Calculated properties

GGA-PBE run on CoNiCu(100) surface in Imm2, orthorhombic, 6.1 Å film finished: electronic DOS in a window of about ±0.2 eV centered on the Fermi energy = 1.258 states/eV per atom, spin polarisation in the vicinity of the Fermi level = -74.96 %, maximum local spin moment = 1.869 Bohr magnetons
r²SCAN run on Li6VBr4Cl4 in I4/mmm, tetragonal finished: maximum local spin moment = 2.652 Bohr magnetons
GGA-PBE run on wurtzite indium phosphide finished: mean atomic volume = 26.3 Å^3/atom [measured: InP (F-43m): volume 25.41 Å³/atom (diffraction)]
SCAN run on hexagonal-diamond germanium(11-20) surface, 4.1 Å film, hydrogen-capped finished: ionization energy = 5.58 eV
GGA-PBEsol run on InGaO3 in R3c, rhombohedral finished: length of lattice vector a = 5.267 angstrom, lattice parameter c = 13.81 angstrom, theoretical density = 6.982 g/cm^3, average nearest-neighbor distance = 1.980 angstrom, average distance d_avg from Ga to the 6 nearest atoms = 2.025 angstrom
GGA-PBE run on HfTi2Fe(110) surface in P4/mmm, tetragonal, 6.3 Å film (remark: doubtful: it includes the strain energy of another functional's geometry) finished: specific surface energy = 1.76 J/m^2
r²SCAN run on TiZrCN(110) surface in P4/mmm, tetragonal, 4.5 Å film finished: vacuum work function = 2.69 eV
GGA-PBEsol run on Pb2Sn4S3Se3 in Pm, monoclinic (remark: doubtful: it includes the strain energy of another functional's geometry) finished: heat of formation = -0.46 eV/atom
GGA-PBE run on WMoS2Se2 in P3m1, trigonal, Br substituting for S (next to 3 Mo), 1 in 8 (remark: doubtful) finished: total spin magnetic moment of the cell = 0.070 Bohr magnetons, maximum local spin moment = 0.019 Bohr magnetons
GGA-PBEsol run on RuCuBC in Amm2, orthorhombic finished: mean atomic volume = 9.0 Å^3/atom
LDA run on ferrite (iron), (001) surface, 7.1 Å film finished: electronic DOS in a window of about ±0.2 eV centered on the Fermi energy = 1.319 states/eV per atom, spin polarisation in the vicinity of the Fermi level = -29.31 %, maximum local spin moment = 2.846 Bohr magnetons
GGA-PBEsol run on zinc sulfide in Cm, monoclinic, I substituting for S (site 4 of 5), 1 in 15 (remark: doubtful: it includes the strain energy of another functional's geometry) finished: ΔE_sub = 2.58 eV
GGA-PBEsol run on 3R-CaSi2 in R-3m, (10-11) surface, 9.7 Å film finished: specific surface energy = 1.04 J/m^2
GGA-PBEsol run on Hf4C3N in R-3m, O substituting for C (site 2 of 2), 1 in 12 finished: electronic DOS in a window of about ±0.4 eV centered on the Fermi energy = 0.199 states/eV per atom
GGA-PBEsol run on Li2ZnCl4 in I41/amd finished: length of lattice vector a = 7.238 angstrom, lattice parameter c = 10.23 angstrom
PET-OMat-S (machine-learned potential) run on Si7Ge in P-43m, cubic, neutral Si vacancy defect (next to 4 Si), 32-atom cell, Ge-rich finished: E_form = 3.50 eV